Simulation summary

LuSSeTl [R3m] / MACE-MPA-0 (machine-learned potential) / lowest zone-center optical phonon frequency (negative if imaginary) 40.09 cm-1
Bi<sub>2</sub>GaO<sub>6</sub>Ru [P4/mmm], under 8 GPa / PET-OMat-S (machine-learned potential) / V/N 11.7 Å³/atom
C<sub>2</sub>TiV [Pmmm] / PBEsol / lowest zone-center optical phonon frequency (negative if imaginary) -240.7 cm-1
TiNbSi4 [F222] / PBEsol / formation enthalpy -0.67 eV/atom
corundum (Al<sub>2</sub>O<sub>3</sub>) / PBEsol / V/N 8.6 Å³/atom [measured: volume = 8.50 Å³/atom (diffraction)]
Ge<sub>5</sub>Si<sub>4</sub>Zr [I-4m2] / SevenNet-0 (machine-learned potential) / elastic stiffness constant C<sub>11</sub> 104.2 GPa / elastic stiffness constant C<sub>12</sub> 54.31 GPa / elastic stiffness constant C<sub>13</sub> 68.14 GPa / elastic stiffness constant C<sub>33</sub> 120.5 GPa / elastic stiffness constant C<sub>44</sub> -228.6 GPa
ordered Ga<sub>0.5</sub>In<sub>0.5</sub>N [P3m1] / r2SCAN / V/N 13.5 Å³/atom
SnS2 [Fd-3m] / HSE06@PBE / calculated energy band gap 1.98 eV [measured: SnS2 (hexagonal, P-3m1): band gap = 2.3 eV]